Simulation summary

HSE06 gives YSCl (Pmmn) a calculated Eg (direct) of 3.93 eV.
HSE06 predicts that TbCrSe₃ (No. 62) (remark: 4f levels left out) has a calculated Eg (direct) of 0.67 eV.
HSE06 predicts that Bi₂OS₂ (No. 129) has a calculated Eg (direct) of 1.31 eV. Experiment gives it an optical gap of 0.99 eV (from a Tauc plot that assumes a direct transition, at an unstated temperature, by diffuse reflectance, on a powder).
HSE06 predicts that Cs₂PdSb₂ (No. 63) has a calculated Eg (direct) of 1.48 eV.
HSE06 predicts that strontium carbonate (No. 160) has a calculated Eg (direct) of 6.58 eV.
HSE06 gives CsInH4 (I41/amd) a calculated Eg (direct) of 5.13 eV.
HSE06 gives LaBiO2Cl2 (P4/nmm) a calculated Eg (direct) of 4.46 eV.
HSE06 predicts that ThMg₂Ge₂ (No. 164) has a calculated Eg (direct) of 0.57 eV.
HSE06 predicts that CsPdPtSe₃ (No. 12) has a calculated Eg (direct) of 1.04 eV.
HSE06 gives WO₂Cl₂·H₂O (No. 31) a calculated Eg (direct) of 3.53 eV.
HSE06 gives CuScSnS3 (Cmc21) a calculated Eg (direct) of 2.13 eV.
HSE06 gives Bi₂TeS₂ (No. 156) a calculated Eg (direct) of 1.43 eV.